Calculated properties

[PBEsol] Cd5Hg2S7 in R3m: theoretical band-gap energy = 0.35 eV
[r2SCAN+D3(BJ)] C14H4S12 in P-1, +2.4% biaxial strain in the (010) plane, other dimensions held: strain energy per atom = 2.657 meV atom⁻¹, mean biaxial stress (tension positive) = 0.849 GPa
[evGW0@PBEsol] Mg2KAlTe4 in I-42m: theoretical smallest valence-to-conduction band gap at the same k-point = 3.062 eV
[PBEsol] AgSn in P6/mmm: theoretical band-gap energy = 0.00 eV
[r2SCAN] IrCu6 in R-3m, +0.5% uniaxial strain along [0001]: average DOS within approximately ±0.2 eV of the Fermi level = 0.379 states/eV per atom, strain energy per atom = 0.229 meV atom⁻¹, σ (uniaxial, tension positive) = 1.421 GPa
[LDA] LiBa2Fe2N3 in C2/c: maximum atom-resolved spin moment = 2.303 μB
[EAM (force field)] Ta5W4Al in P4/mmm (remark: without LO-TO splitting): top zone-centre optical mode = 251 cm^-1
[PET-OMat-S (machine-learned potential)] BaAg2SnSi in I4mm: volume per atom = 24.8 A^3/atom
[rVV10] C7H9NO2S in P1 (remark: doubtful): conduction-band effective mass = 1.88 m₀
[HSE06] CaIrO3-type MgGeO3, at 8 GPa: cell length a = 2.773 Å, unit-cell parameter b = 9.193 Å, lattice constant c = 6.837 Å, density = 5.523 g/cm^3, average nearest-neighbor distance = 1.907 Å, shortest O–neighbor distance in the first coordination shell = 1.873 Å; vs experiment: MgGeO3 (ilmenite, R-3) at ambient pressure: density = 4.97 g/cm³
[PET-OMat-S (machine-learned potential)] LuFeSi in P4/nmm: frequency of the lowest Γ-point optical mode (negative values denote imaginary frequencies) = 94.94 cm^-1
[LDA] KAuF4 in P4/mmm: volume per atom = 18.1 A^3/atom; vs experiment: KAuF4 (I4/mcm): volume = 17.01 Å³/atom (diffraction)
[MACE-MPA-0 (machine-learned potential)] Ni3InSn2 in P6/mmm (remark: without LO-TO splitting): top zone-centre optical mode = 228 cm^-1
[PBEsol] ordered AgZnAl0.5Ga0.5Te3 in P1: θD from elastic constants = 198.6 K
[vdW-DF2] Cu2Ni3Sn2 in C2/m, at 9 GPa: average DOS within approximately ±0.2 eV of the Fermi level = 0.586 states/eV per atom
[r2SCAN-L] TaZrCo4Mo2 in P-4m2 (remark: doubtful: it includes the strain energy of another functional's geometry): enthalpy of formation = 0.21 eV atom⁻¹
[SevenNet-0 (machine-learned potential)] B19 MoRh in Pmma, -1% biaxial strain in the (100) plane: volume per atom = 14.7 A^3/atom
[r2SCAN] Al6N4PAs in P3m1, on the lattice of Ga6N4PAs: C33 = 214.0 GPa, C44 = 63.27 GPa, Poisson's ratio from the Hill-averaged bulk and shear moduli = 0.233, aggregate compressional wave velocity VP = 7.977 km s⁻¹, isotropic aggregate VS = 4.709 km s⁻¹, θD from elastic constants = 638.4 K
[GAM] Na2H4InO4Br in P4/nmm, on the lattice of Na2H4InO4Cl: conduction-band effective mass = 0.42 m₀
[r2SCAN+D3(BJ)] Sn2TeS6 in P-31m: theoretical smallest valence-to-conduction band gap at the same k-point = 1.656 eV
[MACE-MPA-0+D3(BJ) (machine-learned potential)] Cu2ZnSnS4 in I-4, -1.2% uniaxial strain along [110]: volume per atom = 19.5 A^3/atom; vs experiment: unstrained Cu2ZnSnS4 (I-4): volume = 20.02 Å³/atom (293 K, diffraction)
[LDA] W2RuPd2Si4 in P3m1: volume per atom = 15.9 A^3/atom
[r2SCAN] Rb2VI5Br in I4mm: enthalpy of formation = -1.28 eV atom⁻¹
[r2SCAN] kesterite Cu2ZnGeS4, -1% uniaxial strain along [110]: volume per atom = 18.4 A^3/atom